Simulation summary

* AgBF4 (Cmcm): PBEsol isotropic shear modulus μ (Hill approximation) 6.65 GPa, VRH Young's modulus 18.63 GPa, Hill-averaged Poisson ratio 0.402, polycrystalline P-wave velocity 3.187 km/s, shear sound speed (polycrystalline) 1.290 km/s
* barium strontium hafnium oxide (BaSrHf2O6) (Amm2), +1% biaxial strain in the (001) plane: SevenNet-0 (machine-learned potential) cell volume per atom 15 Å3/atom
* L12 MnNi3, +1% biaxial strain in the (111) plane, other dimensions held: PBE DOS at E_F 0.904 states/eV per atom, average electron speed at the Fermi level 2.639 10⁵ m/s, spin polarisation near the Fermi level 2.70 %, largest local magnetic moment (spin contribution) 3.072 Bohr magnetons; vs experiment: unstrained MnNi3 (Cu3Au type, ordered, Pm-3m): ordered moment = 3.18 μB (for Mn, 298 K, neutron diffraction)
* Bi2Cl8Mg3S2 (C2/m): PET-OMAD-S+D3(BJ) (machine-learned potential) isotropic shear modulus μ (Hill approximation) 14.31 GPa, VRH Young's modulus 37.92 GPa, Hill-averaged Poisson ratio 0.325, polycrystalline P-wave velocity 3.696 km/s, shear sound speed (polycrystalline) 1.883 km/s, Debye temperature Θ_D from the average sound velocity 220.9 K
* bismuth telluride (Bi2Te3), two-dimensional crystal: PBE+D3(BJ) electron affinity (EA) 3.6 eV
* L10 FePt: PBEsol bulk elastic modulus 234 GPa; vs experiment: FePt (L1_0 tetragonal, P4/mmm): bulk modulus = 231 GPa (300 K, high-pressure synchrotron powder XRD)
* Ge7SSe7Sn (Pm), -0.75% uniaxial strain along [001]: rVV10 maximum first-shell Se–neighbour separation r_max 2.831 Å
* yttrium indium nitride (YInN2) (P-3m1): r2SCAN ΔH_f -1.0 eV atom⁻¹